DFT results

| formula | space group | system | method | result | measured |
|---|---|---|---|---|---|
| HfC | I4/mmm | Sc_Hf defect, biaxial ε∥ = +0.5% on (001), 6.25% Sc | DFT-PBEsol | lattice parameter along the a axis 3.272 Å; lattice parameter c 4.611 Å; average nearest-neighbor distance at the 6-coordinate dopant site 2.327 Å; volumetric strain based on volume per atom -0.023 % | - |
| CuBiS2 | Pnma | - | DFT-PBEsol | lattice parameter along the a axis 6.165 Å; length of lattice vector b 3.879 Å; lattice parameter c 14.18 Å; ρ_calc 6.595 g/cm³; mean nearest-neighbour (NN) spacing 2.350 Å; Bi–neighbour distance averaged over the 3 closest atoms 2.644 Å | a = 6.134, b = 3.911, c = 14.548 Å (diffraction, on the paper's own axes), density = 6.38 g/cm³ (emplectite, 298 K) |
| GeSc4Te7 | P-3m1 | - | DFT-PBE | lattice parameter along the a axis 4.162 Å; lattice parameter c 24.64 Å | - |
| Al2W3Ti3C4 | P-3m1 | Hf_W defect (3-fold site), 16.7% Hf doping | DFT-PBE | lattice parameter along the a axis 3.076 Å; lattice parameter c 18.76 Å; average nearest-neighbor distance at the 3-coordinate dopant site 2.223 Å; volumetric strain based on volume per atom 1.553 % | - |